| formula | symmetry | case | functional | remark | result | observed |
|---|---|---|---|---|---|---|
| Ni₂AgIO₆ | R3, #146 | +1% equibiaxial strain in (0001) | hybrid DFT (HSE06) | not the ground state | lattice parameter a 5.313 Å; lattice parameter c 14.42 Å; ρ_calc 6.332 g/cm³; average nearest-neighbor distance 1.961 Å; shortest bond length from Ni to its first coordination sphere 2.025 Å; maximum distance from Ni to its first-shell neighbors 2.221 Å | - |
| Al₂Ti₆O | P3̄m1, #164 | - | DFT (r2SCAN) | - | lattice parameter a 5.783 Å; lattice parameter c 4.674 Å; ρ_calc 4.380 g/cm³; average nearest-neighbor distance 2.260 Å; shortest bond length from Ti to its first coordination sphere 2.098 Å; maximum distance from Ti to its first-shell neighbors 2.098 Å | - |
| CuPN2 | I-42d | -0.8% uniaxial strain along [001] | hybrid DFT (HSE06) | - | lattice parameter a 4.497 Å; lattice parameter c 7.561 Å; ρ_calc 5.323 g/cm³; average nearest-neighbor distance 1.757 Å; shortest bond length from N to its first coordination sphere 1.636 Å; maximum distance from N to its first-shell neighbors 1.636 Å | unstrained CuPN2 (I-42d): a = 4.503, c = 7.616 Å (powder X-ray diffraction) |
| Sr₂Ge₃Se₈ | C2/m, #12 | under 1 GPa pressure | DFT (r2SCAN) | - | lattice parameter a 14.74 Å; lattice constant b 7.544 Å; lattice parameter c 6.507 Å; ρ_calc 4.944 g/cm³; average nearest-neighbor distance 2.606 Å; shortest bond length from Ge to its first coordination sphere 2.521 Å | - |